crystal, symmetry, system, functional, remark, electron work function [eV], observed
B2CTe, P3m1, "sheet, 1 layer", PBE+rVV10L, doubtful, 3.09, -
CrLiRu₂(110) slab, Fm-3m, 6.2-Å-thick slab, PBE, doubtful, 3.96, -
SSb₂Te₂, R3m, "atomically thin sheet, number of layers: 3", PBE+D3, doubtful, 3.91, "SSb2Te2 (R-3m): work function 5 eV (single crystal, (0001) face, two-photon photoemission)"
ordered Si₁.₅Ge₀.₅C(100) slab, I-4m2, 8.1-Å-thick slab, r2SCAN, doubtful, 4.52, -
ordered Hf₀.₅Ti₀.₅SSe, -, "Bi_Hf center in a sheet, 25% Bi substitution", PBE, -, 5.90, -
MoSn₂(0001) slab, P6₂22, 7.4-Å-thick slab, LDA, -, 4.62, -
Fe₂PdPt(110) slab, Pmmm, 6.5-Å-thick slab, PBEsol, -, 5.01, -
rocksalt hafnium monocarbide(001) slab, Fm-3m, 13.9-Å-thick slab, PBEsol, -, 4.14, HfC (Fm-3m): work function 3.47 eV (298 K)
FeSi-type cobalt monogermanide(001) slab, -, 4.6-Å-thick slab, PBE, -, 4.53, -
GeSb₂Se₂Te₂, -, "neutral Sb_Ge center in a sheet, calculated in a cell of 28 atoms", optB88-vdW, doubtful, 5.21, -
Al₂Ti, -, "slab model of the (001) surface, with a thickness of about 12 Å", PBEsol, -, 4.34, -
CoHfNiSi₂(100) slab, P4/nmm, 5.5-Å-thick slab, r2SCAN, -, 4.63, -
AuZr₂(001) slab, I4/mmm, 22.8-Å-thick slab, LDA, -, 4.20, -
nickel monosilicide (NiSi), Pmmn, "(010) surface plane, 9.8-Å-thick slab", vdW-DF2, -, 4.70, NiSi (Pnma): work function 4.84 eV
CoNiPt(11-20) slab, P3m1, 3.9-Å-thick slab, PBEsol, -, 4.96, -
GeSi2C2Sn, Cm, "(010) surface, 5.1 Å film", r2SCAN, -, 5.09, -